First-principles data

Calculations on rock-salt TaC in Fm-3m with r2SCAN+rVV10 yield a bulk modulus of 344 GPa. Experimentally, it has a bulk modulus of 330 GPa.
With PET-OMAD-S+D3(BJ) (machine-learned potential), we obtain for Al<sub>4</sub>Ga<sub>3</sub>NAs<sub>6</sub> in R3m a bulk modulus of 78 GPa.
Calculations on TaGe<sub>2</sub>Sb in R3m with PET-OMat-S (machine-learned potential) (remark: doubtful: it relaxed to a cell whose proportions differ from the given one's by over 8%) yield a bulk modulus of 63 GPa.
With PET-OMat-S+D3(BJ) (machine-learned potential), we obtain for TaRuSb in F-43m a bulk modulus of 211 GPa.
With MACE-MPA-0 (machine-learned potential), we obtain for Co<sub>4</sub>Mn in R-3m a bulk modulus of 159 GPa.
Calculations on NbTaNa<sub>2</sub>O<sub>6</sub> in R3 with DFT (PBEsol) yield a bulk modulus of 128 GPa.
With MACE-MPA-0 (machine-learned potential), we obtain for Cr<sub>2</sub>FeS<sub>2</sub>Se<sub>2</sub> in C2/m a bulk modulus of 49 GPa.
Calculations on Ga<sub>2</sub>ScN<sub>3</sub> in Imm2 with r2SCAN meta-GGA yield a bulk modulus of 175 GPa.
With DFT (PBE), we obtain for YScN<sub>2</sub> in P4/mmm a bulk modulus of 174 GPa.
With MACE-MPA-0 (machine-learned potential), we obtain for ordered Cd<sub>0.8</sub>Zn<sub>0.2</sub>O in I4/m a bulk modulus of 129 GPa.
With PET-OMat-S (machine-learned potential), we obtain for Al<sub>2</sub>In<sub>4</sub>P<sub>3</sub>Sb<sub>3</sub> in P3m1 a bulk modulus of 49 GPa.
Calculations on ordered W<sub>0.375</sub>Mo<sub>0.625</sub> in Cmm2 with PET-OMat-S (machine-learned potential) yield a bulk modulus of 264 GPa.
Calculations on SiGeP<sub>2</sub>O in P2<sub>1</sub> with SevenNet-l3i5 (machine-learned potential) yield a bulk modulus of 24 GPa.
With SevenNet-l3i5 (machine-learned potential), we obtain for TaIrCoNi in Pmmm a bulk modulus of 250 GPa.
With DFT (PBE), we obtain for C15 Laves phase V<sub>2</sub>Ta a bulk modulus of 197 GPa. Measurements on V2Ta (Fd-3m) find a bulk modulus of 194 GPa (resonant ultrasound spectroscopy).
Calculations on Zn3SeTe2 in P3m1 with DFT (PBE) yield a bulk modulus of 47 GPa.
Calculations on zinc-blende GaN in F-43m with DFT (PBEsol) yield a bulk modulus of 185 GPa. In the lab, GaN (hexagonal, P63mc) shows a bulk modulus of 188 GPa.
With DFT (PBE), we obtain for Lu4Bi3P in Pm-3m (remark: doubtful) a bulk modulus of 61 GPa.
With GFN1-xTB (tight binding), we obtain for VTiC<sub>2</sub> in Fd-3m a bulk modulus of 247 GPa.
Calculations on Na6SbBi in P-6m2 with SevenNet-0 (machine-learned potential) yield a bulk modulus of 17 GPa.
Calculations on Sb2SSeTe in R3m with PET-MAD-S 1.6+D3(BJ) (machine-learned potential) yield a bulk modulus of 37 GPa.
With EAM (force field), we obtain for Cu<sub>3</sub>Pt<sub>2</sub>Co<sub>3</sub> in P4mm a bulk modulus of 174 GPa.
With EAM (force field), we obtain for FeCo2Pd in C2/m a bulk modulus of 182 GPa.
With EAM (force field), we obtain for Pd<sub>3</sub>Co<sub>3</sub>Fe<sub>2</sub> in P-4m2 a bulk modulus of 177 GPa.
With r2SCAN meta-GGA, we obtain for SnLiMg in F-43m a bulk modulus of 37 GPa.
Calculations on MoAl<sub>2</sub> in P-3m1 with PET-OMAD-S (machine-learned potential) yield a bulk modulus of 155 GPa.
Calculations on TaW in Pm-3m with EAM (force field) yield a bulk modulus of 243 GPa.
Calculations on fcc Ag with r2SCAN meta-GGA yield a bulk modulus of 105 GPa. Experimentally, it has a bulk modulus of 103.6 GPa (single crystal, from (C11+2C12)/3, ultrasonic).
With DFT-LDA, we obtain for zinc blende InP a bulk modulus of 71 GPa. In experiments on it, the bulk modulus is 71.1 GPa.
Calculations on ilmenite SnZnO<sub>3</sub> with r2SCAN meta-GGA yield a bulk modulus of 170 GPa.
Calculations on CdAu<sub>2</sub>Ca in Fm-3m with optB88-vdW yield a bulk modulus of 68 GPa.
With CHGNet 0.3.0 (machine-learned potential), we obtain for nantokite (CuCl) (starting from the zincblende phase) a bulk modulus of 62 GPa. In experiments on it, the bulk modulus is 38.1 GPa (powder, high-pressure neutron diffraction).